Formula  Symmetry  Case  Method  V/N [Å³ per atom]  experiment
CuS2Y  P3m1, #156  -  DFT-LDA  18.9  CuS2Y (Pnma): volume 21.06 Å³/atom (diffraction)
MgSe2Te3Zn4  I-4m2, #119  under uniaxial strain of +2.4% in the [001] direction  r²SCAN  27.1  -
NbPt  Pmma, #51  -  DFT-LDA  15.6  -
Ni3PtSe6  R3, #146  -  r²SCAN  18.1  -
Na2YInO4  P2/m  -  optB86b-vdW  13.2  -
SZr2  P-3m1, #164  -  GFN1-xTB (tight binding)  24.8  -
Al4NiZn  I4_1/amd, #141  -  BEEF-vdW  16.5  -
ordered Ge0.5Si1.5C3  Cm, #8  -  PET-OMAD-S (machine-learned potential)  9.7  -
rubidium silicide  P3m1, #156  -  r2SCAN+D3(BJ)  36.2  RbSi (P-43n): volume 34.66 Å³/atom (293 K, diffraction)
Mg4Se2SnTe3  R3m, #160  ε_biax = -1% in the (0001) plane  GGA-PBEsol  24.4  -
Cd2S2Se3Zn3  R3m, #160  ε_biax = +2% in the (11-20) plane  r2SCAN+D4  24.0  -
Au2GeS4Zn  I-42m, #121  -  GGA-PBEsol  20.7  -
Rh3AgGa2  P2/m  -  optB88-vdW  14.8  -
BiInS3  R-3, #148  -  GGA-PBEsol  24.5  -
ZnHfN2  I41/amd  -  PET-OMAD-S (machine-learned potential)  11.0  -
Na2Se2Sr  P-3m1, #164  -  r²SCAN  27.7  -